Computed values

Within PBE, Hf2Ta3WC6 [C2, #5] is found to have an energy of formation of -0.7 eV/atom. CdMg5Te6 [C2, #5] was studied in LDA, where its lattice constant a equals 7.203 Å, its lattice constant b equals 4.205 Å, its lattice constant c equals 20.39 Å, its density equals 5.380 g/cm³, its mean distance to the nearest neighbour equals 2.862 Å and its β of the conventional cell equals 92.63 °. Within MACE-MPA-0 (machine-learned potential), BST50 [I4mm, #107] (-1.2% (001) biaxial strain) is found to have an energy relative to the unstrained cell of 3.261 meV/atom and a mean in-plane stress, positive in tension of -3.260 GPa. CdMg2O3 [I-4m2, #119] was studied in PET-OMat-S (machine-learned potential), where its volume equals 14 Å³/atom. Within PBEsol, ZnSnBi2 [R3m, #160] (under +3% shear between [11-20] and [0001]) is found to have a density of states within about 0.2 eV of the Fermi level of 0.161 states/eV per atom, a mean Fermi velocity of 6.038 10⁵ m/s, an energy relative to the unstrained cell of 1.038 meV/atom and a shear stress of 0.338 GPa. W3NbGeSi7 [I4mm] was studied in r2SCAN (remark: doubtful: it includes the strain energy of another functional's geometry), where its energy of formation equals -0.3 eV/atom. Within HSE06@PBE, PbPtF6 [R-3m, #166] is found to have a theoretical smallest direct gap of 4.107 eV. Within MACE-MPA-0 (machine-learned potential), VSi4C5 [Imm2] is found to have a volume of 11 Å³/atom. Ag2Mg2CO [R3m, #160] was studied in PBEsol+D3(BJ), where its theoretical band gap equals 0.0 eV. In experiments on unstrained RbH (Fm-3m), the optical gap is 4.91 eV (at an unstated temperature, by optical transmission). Within GW (G0W0@PBE), NaCl-type rubidium hydride (-3% (001) biaxial strain) is found to have a theoretical smallest direct gap of 5.199 eV. Experiment gives unstrained PbS (Fm-3m) a hole mass of 0.1 m_e (approximate). Within rev-vdW-DF2, galena (lead sulfide) [Fm-3m, #225] (+0.8% strain applied along the [001] axis) is found to have a hole mass (harmonic mean over directions) of 0.136 m_e. Li2TaNbO6 [R-3, #148] was studied in PBE, where its lattice constant a equals 5.203 Å, its lattice constant c equals 13.83 Å, its density equals 5.897 g/cm³ and its mean distance to the nearest neighbour equals 1.996 Å. FeRhPdNi [Pmmm, #47] was studied in PBE, where its volume equals 13 Å³/atom. As measured, TiO2 (rutile, P42/mnm) has a static permittivity of 173 (single crystal, along the principal crystal axis). titanium dioxide [Fd-3m, #227] was studied in PBEsol, where its static permittivity equals 7. Ag2NiSn [P4/nmm] (+3% biaxial strain in the (110) plane) was studied in PET-MAD-S 1.6 (machine-learned potential), where its energy relative to the unstrained cell equals 6.965 meV/atom and its mean in-plane stress, positive in tension equals 2.306 GPa. TiTaAl4 [Imma, #74] (+2.4% (100) biaxial strain) was studied in SevenNet-0 (machine-learned potential), where its energy relative to the unstrained cell equals 4.874 meV/atom and its mean in-plane stress, positive in tension equals 1.924 GPa.